Simulation summary

| formula | symmetry | case | expt. | method | remark | result |
|---|---|---|---|---|---|---|
| CoNi5 | P4/mmm | (100) surface plane, top layer CoNi2, then 3 Ni | - | r2SCAN | - | work function 4.3 eV |
| ordered Mg0.4Cd0.6Te0.2S0.8 | I-4m2 | Li-on-Cd substitution (Li_Cd), site 2a at 0 0 0, in the growth that favours it most | - | r2SCAN+rVV10 with HSE06 band edges | - | defect formation energy of the 0 charge state for E_F at the valence band edge 0.93 eV; defect formation energy of the -1 charge state for E_F at the valence band edge 1.03 eV |
| ordered Mg0.5Zn0.5SiAs2 | I-4 | (001) surface plane, top layer half a plane of MgSi, then 2 As | - | r2SCAN | - | surface energy γ̄ (mean of top and bottom surfaces) 0.98 J/m^2; energy of the lowest unoccupied surface state below the CBM 0.52 eV; tensile surface stress averaged over both faces and all in-plane directions 1.4 N/m |
| 4H-CSi | P6_3mc | B-vacancy pair (B_Si–V_Si) | - | HSE06 | B_Si–v_Si(+1) can rearrange into a lower defect; B_Si–v_Si(0) can rearrange into a lower defect; B_Si–v_Si can rearrange into a lower defect; at or just beyond a band edge in HSE06 | trap level E_t − E_v (+/0) -0.10 eV; trap depth E_c − E_t (+/0) 3.24 eV |
| B-O5Ta2 | - | - | O5Ta2 (Pmmm): volume 12.73 Å³/atom (diffraction) | r2SCAN | - | atomic volume 12 Å³/atom |
| Os2Si2Yb | I4/mmm | (001) surface plane, top layer Si, then 2 Os | - | r2SCAN | - | work function 4.8 eV |
| Ag2HgS2Se2Si | C2 | (001) surface plane, top layer half a plane of Hg, then Se, from the bulk band edges | - | r2SCAN | - | ionization energy 5.4 eV |
| baghdadite (Ca3O9Si2Zr) | - | antisite Si on the Zr sublattice (Si_Zr), in the growth that favours it most | - | r2SCAN with HSE06 band edges | further charges may be stable | formation energy with the Fermi level at midgap 2.20 eV |
| ordered SiSe0.5S1.5 | Cm | Al-on-Si substitution (Al_Si) | - | HSE06 | further charges may be stable | trap level E_t − E_v (0/−) 0.72 eV; trap depth E_c − E_t (0/−) 2.77 eV |
| Lu2O4Sr | Pnma | La-on-Sr substitution (La_Sr), in the growth that favours it most | - | r2SCAN with HSE06 band edges | further charges may be stable | formation energy with the Fermi level at midgap -1.38 eV |
| SiN2 | Pa-3 | (210) surface, ending in half a plane of N over half a plane of Si, half a plane of N, half a plane of N, half a plane of Si, half a plane of N and N, from the bulk band edges | - | r2SCAN | - | ionization energy 6.6 eV |
| Cu3Sr2 | Cmcm | (001) surface plane, top layer Cu3Sr2, then Cu3Sr2 | - | r2SCAN | - | work function 2.8 eV |
| PSbSr2Zn | P2_1/m | O-on-Sb substitution (O_Sb) | - | HSE06 | further charges may be stable | trap level E_t − E_v (+/−) 0.44 eV; trap depth E_c − E_t (+/−) 0.56 eV |
| CLi2N2 | I4/mmm | S-on-N substitution (S_N) | - | r2SCAN with HSE06 band edges | - | ZPL for capture of a valence-band hole (initial charge state 0) 2.80 eV; lattice relaxation energy for hole capture by the 0 charge state 2.03 eV; avg. phonon energy (h⁺ capture at q = 0) 73 meV; lower-bound Huang-Rhys factor for capture of a hole by the defect with charge 0 27.8; classical nonradiative hole-trapping barrier (defect charge 0 before capture) 0.07 eV |
| B6O16Si2Sr3 | P-1 | neutral missing B atom (V_B), site 2i at 0.47 0.31 0.96, B-rich | - | r2SCAN | - | E_f 9.1 eV |
| NbCrP | Pnma | (001) surface, ending in Nb over P | - | r2SCAN | - | work function 4.0 eV |
| B-Gd2O3 | - | (100) surface plane, top layer O, then Gd, from the bulk band edges | Gd2O3 (Ia-3): electron affinity 2.5 eV | r2SCAN | - | electron affinity (EA) 1.3 eV |
| O9Te4 | R-3 | missing Te atom (V_Te), site 18f at 0.02 0.28 0.58 | - | r2SCAN+rVV10 with HSE06 band edges | further charges may be stable | trap level E_t − E_v (0/2−) 1.88 eV; trap depth E_c − E_t (0/2−) 1.69 eV; trap level E_t − E_v (2−/4−) 2.19 eV; trap depth E_c − E_t (2−/4−) 1.38 eV |
| CdPSbSn | Cc | Al-on-Sn substitution (Al_Sn), in the growth that favours it most | - | r2SCAN+rVV10 with HSE06 band edges | - | defect formation energy of the 0 charge state for E_F at the valence band edge 0.97 eV; defect formation energy of the -1 charge state for E_F at the valence band edge 0.99 eV |
| Al2O7Sb2Sr | R32 | Li-on-Sr substitution (Li_Sr) | - | DD-RSH-CAM | further charges may be stable | trap level E_t − E_v (0/−) 1.57 eV; trap depth E_c − E_t (0/−) 4.11 eV |
| YMg2Pt | Cmcm | (100) surface, ending in YMg2Pt over YMg2Pt | - | r2SCAN | - | work function 3.5 eV |
| CaGe4O9 | C2 | Li-on-Ca substitution (Li_Ca) | - | HSE06 | - | trap level E_t − E_v (0/−) 1.03 eV; trap depth E_c − E_t (0/−) 4.14 eV |
| O6Ru2Sr | P-31m | neutral missing Sr atom (V_Sr), Sr-rich | - | r2SCAN | - | E_f 9.6 eV |
| Ni2SnTm2 | P4/mbm | (201) surface plane, top layer Ni, then Tm | - | r2SCAN | - | direction-averaged surface stress (tensile positive) 1.4 N/m |